{"formula": "Cu2Al2HfSnO8", "sg": "Imm2", "xc": "SevenNet-l3i5 (machine-learned potential)", "volume [Å³ per atom]": 11.4}
{"formula": "LiAg3Br4", "sg": "C2/m", "xc": "PBE", "computed band gap [eV]": 1.23}
{"formula": "Nb3Co8NiGa4", "sg": "Pm-3m", "xc": "PBE", "lattice constant a [Å]": 5.901}
{"formula": "Pb2ZrTiO6", "sg": "Fm-3m", "xc": "vdW-DF", "electron effective mass [electron masses]": 0.81}
{"formula": "LiFeGeO4", "sg": "P6222", "xc": "PBE+U", "lattice constant a [Å]": 5.565, "lattice constant c [Å]": 12.36}
{"formula": "SrMgSe2", "sg": "P4/mmm", "xc": "r2SCAN", "volume [Å³ per atom]": 26.4}
{"formula": "TaCo3", "sg": "R-3m", "case": "biaxially strained by +2.4% in the (0001) plane", "xc": "PET-OMAD-S (machine-learned potential)", "volume [Å³ per atom]": 11.9, "experimental value": "unstrained TaCo3 (R-3m): volume = 12.21 Å³/atom (diffraction)"}
{"formula": "Mn6IrPtN2", "sg": "P4/mmm", "xc": "PET-OMat-S (machine-learned potential)", "volume [Å³ per atom]": 11.8}
{"formula": "CuPt-ordered InGaSb2", "sg": "R3m", "case": "-1.5% biaxial strain in the (0001) plane", "xc": "PBEsol", "lowest optical phonon at the zone centre (negative if imaginary) [cm⁻¹]": 33.48}
{"formula": "NaInO2", "sg": "R-3m", "case": "at a pressure of 20 GPa", "xc": "PBE", "lattice constant a [Å]": 3.154, "lattice constant c [Å]": 15.36, "density [g/cm³]": 6.392, "mean distance to the nearest neighbour [Å]": 2.196, "shortest distance from Na to its first shell of neighbours [Å]": 2.291, "longest distance from Na to its first shell of neighbours [Å]": 2.291, "experimental value": "NaInO2 (CsCl2I type, R-3m) at ambient pressure: a = 3.235, c = 16.35 Å"}
{"formula": "perovskite KBiO3", "xc": "PBE", "density of states within about 0.2 eV of the Fermi level [states/eV per atom]": 0.435}
{"formula": "PdAu2Ag2Sb", "sg": "P-4m2", "xc": "PET-MAD-S 1.6 (machine-learned potential)", "remark": "without LO-TO splitting", "highest zone-center phonon [cm⁻¹]": 161}